{"compound": "alpha-GeTe (11-20)", "space_group": "R3m", "system": "10.6 Å film", "measured": "GeTe (R3m): electron affinity = 4.2 eV (2e+20 carriers per cm³, from Al-Al2O3-GeTe junction, tunnelling)", "method": "GGA-PBEsol", "EA [eV]": 4.30}
{"compound": "Ga4AsSb3", "space_group": "R3m", "system": "S_As, 1 in 4", "method": "MACE-MPA-0 (machine-learned potential)", "substitution energy [eV]": -0.01}
{"compound": "Co3Cu2 (001)", "space_group": "C2/m", "system": "11.8 Å film", "method": "GGA-PBE", "vacuum work function [eV]": 4.04}
{"compound": "Pt3PdSi4", "space_group": "Pm", "system": "As substituting for Si (site 1 of 4), 12.5% As", "method": "GGA-PBE", "density of states within about 0.4 eV of the Fermi energy [states/eV per atom]": 0.308}
{"compound": "Mg2Br3I", "space_group": "P3m1", "system": "S_I, 25% S", "method": "PBE0", "theoretical largest Eg near the Fermi energy [eV]": 4.146, "theoretical ε(lowest unoccupied) − ε(highest occupied) [eV]": 0.000}
{"compound": "CoNiGeSi (010)", "space_group": "P21/m", "system": "6.5 Å film", "method": "GGA-PBEsol", "theoretical band gap Eg [eV]": 0.00}
{"compound": "Zn2SnGeO6", "space_group": "Ima2", "method": "rigid-ion Morse (force field)", "average volume per atom [Å³ per atom]": 15.3}
{"compound": "orthorhombic CaTiO3 (001)", "space_group": "Pnma", "system": "8.0 Å film", "method": "rigid-ion Morse (force field)", "γ_surf [J/m^2]": 1.66}
{"compound": "molybdenite (MoS2)", "space_group": "P63/mmc", "method": "DFT-LDA", "theoretical largest Eg near the Fermi energy [eV]": 0.851, "theoretical ε(lowest unoccupied) − ε(highest occupied) [eV]": 0.851}
{"compound": "Pb4TeSSe2", "space_group": "I4/mmm", "method": "r²SCAN", "formation energy [eV atom⁻¹]": -0.61}
{"compound": "ScInN2", "space_group": "R-3m", "method": "r²SCAN", "hole effective mass (harmonic mean over directions) [m_0]": 0.433}
{"compound": "PtPdSi2", "space_group": "Pmn21", "system": "(100) surface, 7.1 Å film", "method": "GGA-PBE", "remark": "doubtful: it includes the strain energy of another functional's geometry", "γ_surf [J/m^2]": 1.43}
{"compound": "Ga2TeSe", "space_group": "R3m", "system": "nanosheet, 1 layer", "measured": "GaTe0.5Se0.5 (alloy, monoclinic, C2/m): band gap = 1.8 eV (nanostructure, photoluminescence)", "method": "HSE", "theoretical band gap Eg [eV]": 2.06}
{"compound": "GaAlO3 (0001)", "space_group": "R-3", "system": "17.9 Å film", "method": "HSE06@PBE", "ionization potential (IP) [eV]": 7.90}
{"compound": "Cd5STe4", "space_group": "R3m", "system": "(11-20) surface, 6.9 Å film", "method": "GGA-PBE", "nearest-neighbor distance averaged over all atoms [Å]": 2.732, "geometric slab thickness excluding atomic radii [Å]": 5.118, "minimum interatomic distance [Å]": 2.499}
{"compound": "MgCdSSe (11-20)", "space_group": "P3m1", "system": "8.4 Å film", "method": "GGA-PBE", "ionization potential (IP) [eV]": 6.06}
{"compound": "monoclinic InSe", "space_group": "C2/m", "system": "nanosheet, 3 layers", "measured": "bulk InSe (rhombohedral, R3m): smallest direct gap = 1.35 eV", "method": "PBEsol+D3", "theoretical minimum direct energy gap [eV]": 1.409}
{"compound": "Ti3Cr2N5", "space_group": "C2/m", "method": "r²SCAN", "total magnetic moment per atom [Bohr magnetons per atom]": 0.38}
{"compound": "YAlSi", "space_group": "Cmcm", "system": "(110) surface, 14.8 Å film", "method": "GGA-PBEsol", "nearest-neighbor distance averaged over all atoms [Å]": 2.706, "geometric slab thickness excluding atomic radii [Å]": 14.08, "minimum interatomic distance [Å]": 2.600}
{"compound": "InGaS2", "space_group": "R3m", "method": "SCAN", "hole effective mass (harmonic mean over directions) [m_0]": 0.382}
{"compound": "L1₀-ordered AgAu", "method": "RPBE", "average volume per atom [Å³ per atom]": 18.9}
{"compound": "FeSi (10-10)", "space_group": "P63/mmc", "system": "4.8 Å film", "method": "GGA-PBE", "vacuum work function [eV]": 4.51}
{"compound": "W2MoSi6", "space_group": "C222", "method": "GGA-PBEsol", "a-axis length [Å]": 4.572, "b [Å]": 7.927, "unit-cell edge length c [Å]": 6.588, "mass density [g/cm3]": 8.793, "nearest-neighbor distance averaged over all atoms [Å]": 2.554, "minimum interatomic distance [Å]": 2.547}
{"compound": "BiSb3Se3Te3", "system": "neutral Se-on-Te antisite (site 3 of 3) in a sheet, 20-atom cell, from the pure elements", "method": "MACE-MPA-0 (machine-learned potential)", "E_form [eV]": -0.13}
{"compound": "CdBe3SSe3", "space_group": "R3m", "system": "neutral Cd_S, 32-atom cell", "method": "GGA-PBEsol", "largest atomic spin magnetic moment [Bohr magnetons]": 0.192}
{"compound": "In2BrCl", "system": "sheet", "method": "rSCAN", "remark": "doubtful", "EA [eV]": 2.50}
{"compound": "SrSbBr (100)", "space_group": "Fdd2", "system": "3.7 Å film", "method": "GGA-PBEsol", "remark": "doubtful: the cells may differ in a second way, such as a distortion that only some of them made, so their differences needn't come from the stated change", "γ_surf [J/m^2]": -0.11}
{"compound": "B2 CoTi (110)", "space_group": "Pm-3m", "system": "4.2 Å film", "method": "r²SCAN", "remark": "doubtful", "total magnetic moment per atom [Bohr magnetons per atom]": 0.03}
{"compound": "TiIn (110)", "space_group": "P4/mmm", "system": "6.3 Å film", "method": "PET-OMAD-S (machine-learned potential)", "γ_surf [J/m^2]": 1.34}
{"compound": "Al5PAs4", "space_group": "Imm2", "method": "GGA-PBEsol", "bulk modulus K [GPa]": 75}
{"compound": "PdSe (11-20)", "space_group": "P63/mmc", "system": "3.8 Å film", "method": "r²SCAN", "vacuum work function [eV]": 4.80}
{"compound": "ScAlO3", "space_group": "R32", "system": "neutral Sc_Al, 40-atom cell", "method": "WC", "theoretical largest Eg near the Fermi energy [eV]": 4.252, "theoretical ε(lowest unoccupied) − ε(highest occupied) [eV]": 4.252}